Computed values

According to PET-OMat, on slabs that it relaxed and DFT didn't, scheelite-type BaWO4 (I41/a) has a mean surface energy of the equilibrium shape, from slabs that a learned potential alone relaxed of 0.39 J/m², a share of the equilibrium shape on its main form of face, from slabs that a learned potential alone relaxed of 40 %, a flatness of the equilibrium shape, from slabs that a learned potential alone relaxed of 1.26, an elongation of the equilibrium shape, from slabs that a learned potential alone relaxed of 1 and a sphericity of the equilibrium shape, from slabs that a learned potential alone relaxed of 0.92.
According to DFT-r2SCAN, BaLa2MgO5 (I4/mcm) has a volume of 15.4 Å³/atom.
At the DFT-r2SCAN level, Co3Y (C2/m) shows a largest atomic moment of 1.86 μB, a magnetisation of 0.82 T, a size of the spin polarisation at Fermi level of 47 % and a lead of parallel spins over the best other order of 67 meV per magnetic atom. As measured, Co3Y (R-3m) has an ordered moment of 0.55 μB (single crystal, for Co, polarised neutron diffraction) and a net moment of 0.45 μB/atom (by vibrating-sample magnetometry, on a powder).
At the r2SCAN+rVV10 level, a (010)-oriented HORb surface (Cmc21) shows an ionization energy of 3.92 eV.
According to DFT-r2SCAN, Ga2HfNi (I4mm) has a theoretical band gap of 0.00 eV.
According to r2SCAN+rVV10, a (10-12)-oriented BBa3BiO3 surface (P63/mmc) has a surface energy of 0.78 J/m2.
According to DFT-PBEsol, Mg2Ni2Ti (I4mm) has an energy of formation of -0.25 eV/atom.
At the DFT-r2SCAN level, SiThU (P4/nmm) shows a volume of 24.3 Å³/atom.
At the HSE06+D3, of the electrons alone, at long wavelengths level, Cl12Hg3Na2Pb (C2/m) shows a refractive index of 1.779 and a birefringence of 0.157.
At the r2SCAN+rVV10 level, the (311) surface of cubic Rb3Sb (Fm-3m) (remark: perhaps lowered by a distortion) shows a surface energy of 0.35 J/m2.
At the DFT-r2SCAN level, MgRh3Te6 (P-31m) shows a theoretical band gap of 0.00 eV.
According to vdW-DF-cx, Cs2O2Sn (P21/m) has a net moment of 0.00 μB/atom.
According to DFT-HSE06, Cl7Hg2Pt (P-1) has a theoretical least direct gap of 2.37 eV.
At the DFT-r2SCAN level, Ba2Pd3Ge (R-3m) shows a density of 8.36 g/cm³, an energy above competing phases of 146 meV/atom, a cohesive energy of 3.96 eV/atom and a states at Fermi level of 0.64 per eV per atom.
According to DFT-r2SCAN, the (0001) surface of LiCu2P (P-3m1) has a surface energy of 0.40 J/m2.
At the DFT-PBE level, a (010)-oriented AlTeZr surface (Cmcm) shows a surface energy of 0.01 J/m2.